Computed values

PBE predicts that BaPI (space group Cc) ((010) plane strained biaxially by +2.4%, remaining dimensions unchanged) (remark: without LO-TO splitting) has an ω<sub>max</sub>(Γ) of 196 cm⁻¹.
MACE-MPA-0+D3(BJ) (machine-learned potential) gives CaPb2Ti3O9 (space group P4mm) (remark: without LO-TO splitting) an ω<sub>max</sub>(Γ) of 896 cm⁻¹.
r2SCAN predicts that VMoN<sub>2</sub> (space group P-3m1) (+3% (0001) biaxial strain) (remark: without LO-TO splitting) has an ω<sub>max</sub>(Γ) of 590 cm⁻¹.
r2SCAN+D3(BJ) predicts that anti-CdCl2-type cesium oxide (-1.2% (0001) biaxial strain) (remark: without LO-TO splitting) has an ω<sub>max</sub>(Γ) of 292 cm⁻¹.
Experiment gives unstrained K2SiF6 (cubic, Fm-3m) a highest zone-centre phonon of 722 cm⁻¹ (powder, infrared and INS). r2SCAN predicts that hieratite (potassium hexafluorosilicate) (uniaxial strain ∥ [111]: +3%, transverse dimensions constant) (remark: without LO-TO splitting) has an ω<sub>max</sub>(Γ) of 732 cm⁻¹.
PBEsol predicts that CsRbGeI<sub>6</sub> (space group F-43m) (remark: without LO-TO splitting) has an ω<sub>max</sub>(Γ) of 160 cm⁻¹.
PBE predicts that a two-dimensional crystal of TaS<sub>2</sub> (tantalum disulfide) (remark: without LO-TO splitting) has an ω<sub>max</sub>(Γ) of 385 cm⁻¹.
SevenNet-l3i5 (machine-learned potential) predicts that alpha′-Ag3In (space group Pm-3m) (remark: without LO-TO splitting) has an ω<sub>max</sub>(Γ) of 126 cm⁻¹.
MACE-MPA-0 (machine-learned potential) predicts that InScO<sub>3</sub> (space group P6<sub>3</sub>/mmc) (remark: without LO-TO splitting) has an ω<sub>max</sub>(Γ) of 567 cm⁻¹.
LDA predicts that MoSeTe (space group R3m) (remark: without LO-TO splitting) has an ω<sub>max</sub>(Γ) of 322 cm⁻¹.
Experiment gives GaN (P63mc) a highest zone-centre phonon of 692 cm⁻¹ (300 K, inelastic x-ray scattering). PBE+D3 predicts that wurtzite gallium nitride (remark: without LO-TO splitting) has an ω<sub>max</sub>(Γ) of 693 cm⁻¹.
Experiment gives Si0.5Ge0.5 (diamond-type random alloy, Fd-3m) a highest zone-centre phonon of 490 cm⁻¹ (film, 300 K, Raman scattering). LDA gives wurtzite SiGe (remark: without LO-TO splitting) an ω<sub>max</sub>(Γ) of 409 cm⁻¹.
MACE-MPA-0 (machine-learned potential) gives Zr<sub>3</sub>TaTi<sub>4</sub>Si<sub>8</sub> (space group Pmm2) (remark: without LO-TO splitting) an ω<sub>max</sub>(Γ) of 369 cm⁻¹.
MACE-MPA-0 (machine-learned potential) gives Al<sub>3</sub>InN<sub>4</sub> (space group I4/mmm) (remark: without LO-TO splitting) an ω<sub>max</sub>(Γ) of 671 cm⁻¹.
PET-OMat-S (machine-learned potential) predicts that AlB2-type NbB2 (space group P6/mmm) (remark: without LO-TO splitting) has an ω<sub>max</sub>(Γ) of 767 cm⁻¹.
Experiment gives NbTe2 (monoclinic distorted 1T, C2/m) a highest zone-centre phonon of 254.1 cm⁻¹ (Raman spectroscopy). vdW-DF-C09 gives 1T-NbTe2 (space group P-3m1) (remark: without LO-TO splitting) an ω<sub>max</sub>(Γ) of 258 cm⁻¹.
SevenNet-0 (machine-learned potential) predicts that MnFePt (space group P3m1) (remark: not the ground state; without LO-TO splitting) has an ω<sub>max</sub>(Γ) of 395 cm⁻¹.
PET-OMat-S (machine-learned potential) predicts that VN (space group P63/mmc) (-1% biaxial strain in the (0001) plane) (remark: without LO-TO splitting) has an ω<sub>max</sub>(Γ) of 680 cm⁻¹.
Experimentally, Sn (β-Sn, I41/amd) has a highest zone-centre phonon of 126.6 cm⁻¹ (Γ5 mode, zero-pressure value of fit to pressure data, Raman spectroscopy). PBEsol predicts that beta-tin (space group I4<sub>1</sub>/amd) (+2% (001) biaxial strain) (remark: without LO-TO splitting) has an ω<sub>max</sub>(Γ) of 118 cm⁻¹.
PET-OMAD-S (machine-learned potential) gives Au<sub>2</sub>In<sub>3</sub>Sb (space group R3m) (remark: without LO-TO splitting) an ω<sub>max</sub>(Γ) of 129 cm⁻¹.
LDA gives InTe (indium monotelluride) (space group P-6m2) (remark: without LO-TO splitting) an ω<sub>max</sub>(Γ) of 209 cm⁻¹.
PBE gives HgZnTe2 (space group P3m1) (remark: without LO-TO splitting) an ω<sub>max</sub>(Γ) of 161 cm⁻¹.
SevenNet-0 (machine-learned potential) predicts that NiAgRu<sub>2</sub> (space group P4mm) (remark: without LO-TO splitting) has an ω<sub>max</sub>(Γ) of 324 cm⁻¹.
PET-MAD-S 1.6 (machine-learned potential) gives InAlSb<sub>2</sub> (space group P3m1) (uniaxial [11-20] strain of +1.5%) (remark: without LO-TO splitting) an ω<sub>max</sub>(Γ) of 309 cm⁻¹.